Q: What does r2SCAN give for SrRu2Ge2 in I4/mmm?
A: The formation enthalpy is -0.55 eV/atom.

Q: What does HSE06 give for RbIO2F2 (rubidium difluoroiodate) in Pca21?
A: The formation enthalpy is -1.45 eV/atom.
As measured, RbIO2F2 (Pca21) has a formation enthalpy of -875.3 kJ/mol (298 K, solution calorimetry).

Task: estimate the r²SCAN+SOC result for intermetallic Mg3PtPd2 in P4/mmm.
Answer: formation enthalpy -0.77 eV/atom

Q: What does MACE-MPA-0 (machine-learned potential) give for the thorium iron germanide ThFe2Ge2 in I4/mmm?
A: The formation enthalpy is -0.47 eV/atom.

Q: What does r²SCAN+D3(BJ) give for an ultrathin sheet of AsITe in P21/m (1-layer slab)?
A: The formation enthalpy is -0.16 eV/atom.

Task: estimate the r2SCAN result for intermetallic Mn2Fe2Co3Ni9 in Pmm2.
Answer: formation enthalpy -0.13 eV/atom

Task: estimate the r2SCAN result for intermetallic CaY3 in P63/mmc.
Answer: formation enthalpy 0.12 eV/atom

Q: What does PET-OMAD-S (machine-learned potential) give for BaIn2Ga in Amm2?
A: The formation enthalpy is -0.38 eV/atom.